* LaIF2 in R-3m: r2SCAN+D4 cell volume per atom 22 Å³/atom
* Y(OH)Se·H$_2$O in Pma2, No. 28: r2SCAN+rVV10 cell volume per atom 12 Å³/atom
* TaTi$_4$P$_5$ in R$\bar{3}$m, No. 166: r2SCAN cell volume per atom 16 Å³/atom
* BeMgBaF$_6$ in F$\bar{4}$3m, No. 216: r2SCAN cell volume per atom 12 Å³/atom
* Ba2ThAs2 in R-3m: r2SCAN+rVV10 cell volume per atom 39 Å³/atom
* HfLiON in I4$_1$md, No. 109: PBE0 cell volume per atom 11 Å³/atom
* Fe3Pt in Pm-3n: r2SCAN cell volume per atom 13 Å³/atom [experiment: Fe3Pt (Pm-3m): volume = 14.49 Å³/atom (diffraction)]
* Co$_2$MgNa$_4$O$_7$ in C2, No. 5: r2SCAN+U cell volume per atom 14 Å³/atom
* LiIrF6 in R-3: PBE cell volume per atom 14 Å³/atom [experiment: volume = 12.60 Å³/atom (diffraction)]
* Sn$_4$NiCs$_4$ in C2/c, No. 15: r2SCAN cell volume per atom 42 Å³/atom
* RuUGe in Pnma, No. 62, spin-restricted: r2SCAN cell volume per atom 19 Å³/atom
* Fe$_3$NaCs$_2$O$_6$ in C2, No. 5: r2SCAN cell volume per atom 17 Å³/atom
* ordered Sr$_{0.5}$Ca$_{0.5}$CO$_3$ in P2$_1$/m, No. 11: r2SCAN cell volume per atom 13 Å³/atom [experiment: Sr0.5Ca0.5CO3 (Pmc21): volume = 12.24 Å³/atom (diffraction)]
* AlMn$_2$CrB$_4$ in Pmmm, No. 47: PBEsol cell volume per atom 8 Å³/atom
* CoTlF$_6$ in Fm$\bar{3}$m, No. 225: r2SCAN+U cell volume per atom 17 Å³/atom
* La2Fe2Co12Zn3 in Cm: r2SCAN cell volume per atom 14 Å³/atom
* MgSiH$_3$F$_9$ in R3, No. 146: r2SCAN cell volume per atom 10 Å³/atom
* Zn$_3$Nb$_2$Zr$_3$ in P6$_3$/mcm, No. 193: PBE cell volume per atom 19 Å³/atom
* TiGe$_2$ in I4/mmm, No. 139: r2SCAN cell volume per atom 16 Å³/atom [experiment: TiGe2 (Fddd): volume = 15.97 Å³/atom (diffraction)]
* CrSbSe$_3$ in Pnma, No. 62: r2SCAN+rVV10 cell volume per atom 24 Å³/atom
* P$_2$O$_5$ in I2$_1$3, No. 199: r2SCAN cell volume per atom 17 Å³/atom [experiment: P2O5 (Pnma): volume = 11.69 Å³/atom (diffraction)]
* W$_3$K$_2$O$_9$ in P4/mmm, No. 123: r2SCAN cell volume per atom 13 Å³/atom
* Al$_4$CuBaGe$_2$ in P4/mmm, No. 123: r2SCAN cell volume per atom 21 Å³/atom
* VTlCl$_3$ in Pnma, No. 62: r2SCAN+rVV10 cell volume per atom 24 Å³/atom